FeSbO4 [No. 109] (-1.2% biaxial strain in the (001) plane) was studied in HSE06, where its calculated Eg (direct) equals 3.244 eV, its strain energy per atom equals 3.542 meV atom⁻¹ and its direction-averaged in-plane stress σip (positive for tension) equals -4.373 GPa.

Within SCAN0, LiAg2TaSe4 [No. 82] (-4.5% uniaxial strain along [100], other dimensions held) is found to have a calculated Eg (direct) of 3.385 eV.

Experiment gives LaLuO3 (Pnma) an optical gap of 5.6 eV (at an unstated temperature, on a single crystal). LaLuO3 [P3m1] (+0.75% uniaxial strain along [11-20]) was studied in HSE06@PBE, where its calculated Eg (direct) equals 6.288 eV.

In the lab, Bi0.5Na0.5TiO3 (rhombohedral perovskite, R3c) shows a band gap of 3.3 eV. Within LAK, NaBiTi2O6 [C2/m] is found to have a calculated Eg (direct) of 3.401 eV.

LiGeP [No. 160] was studied in r²SCAN, where its calculated Eg (direct) equals 1.780 eV.

Within DD-r2SCANH, monoclinic Ag2CO3 (+1.5% uniaxial strain along [100]) is found to have a calculated Eg (direct) of 3.320 eV.

Within SCAN, Cu2ZnO4 [No. 88] is found to have a calculated Eg (direct) of 0.880 eV.

SnGeSTe [No. 6] (+3% uniaxial strain along [010]) was studied in HSE06, where its calculated Eg (direct) equals 0.980 eV and its directional harmonic mean hole mass ⟨1/mh*⟩⁻¹ equals 0.228 m0.

Si3Ge4 [No. 12] was studied in vdW-DF, where its calculated Eg (direct) equals 1.227 eV.

Within MGGAC, Lu2Te3 [R-3m] is found to have a calculated Eg (direct) of 2.191 eV.

Ta2MoO8 [No. 35] was studied in PBE0@PBE, where its calculated Eg (direct) equals 3.922 eV.

BaSnSb2O8 [No. 12] was studied in HSE06, where its calculated Eg (direct) equals 3.714 eV.

Within evGW0@r2SCAN, C3HClO3 [No. 14] is found to have a calculated Eg (direct) of 8.218 eV.

ScBi2O4Cl [No. 123] was studied in HSE06, where its calculated Eg (direct) equals 2.951 eV and its directional harmonic mean hole mass ⟨1/mh*⟩⁻¹ equals 0.803 m0.

Within PBEsol, Ta2Ni2AlIn [No. 115] (remark: doubtful: the gap is so narrow that the bands may be crossed or inverted) is found to have a calculated Eg (direct) of 0.069 eV.

Experiment gives Xe (Fm-3m) a band gap of 9.33 eV (limit of the j=3/2 exciton series). Within HSEsol, Xe [No. 229] is found to have a calculated Eg (direct) of 7.319 eV.

Within evGW0@r2SCAN, Ta2S5 [C2/c] is found to have a calculated Eg (direct) of 1.372 eV.

Within HSE06, Cd3SnS3Te [No. 38] (on the lattice of Pb3SnS3Te) is found to have a calculated Eg (direct) of 1.218 eV.

Na4SrTe2F2 [No. 123] (at 2 GPa) was studied in HSE06@PBE, where its calculated Eg (direct) equals 1.171 eV.

ordered Mg0.25Cd0.75S [No. 11] was studied in PBEsol, where its calculated Eg (direct) equals 0.665 eV.

Na4Y2ScInS8 [No. 12] was studied in r²SCAN, where its calculated Eg (direct) equals 1.676 eV.

CsO2Cl [No. 63] (-3% biaxial strain in the (100) plane) was studied in HSE06, where its calculated Eg (direct) equals 4.581 eV, its directional harmonic mean hole mass ⟨1/mh*⟩⁻¹ equals 2.201 m0, its strain energy per atom equals 2.885 meV atom⁻¹ and its direction-averaged in-plane stress σip (positive for tension) equals -0.543 GPa.

Within WC, Y2Si2O7 [P21/m] (+1% biaxial strain in the (001) plane) is found to have a calculated Eg (direct) of 5.345 eV.

PbGeSO6 [No. 149] was studied in HSE06, where its calculated Eg (direct) equals 4.818 eV and its directional harmonic mean hole mass ⟨1/mh*⟩⁻¹ equals 0.561 m0.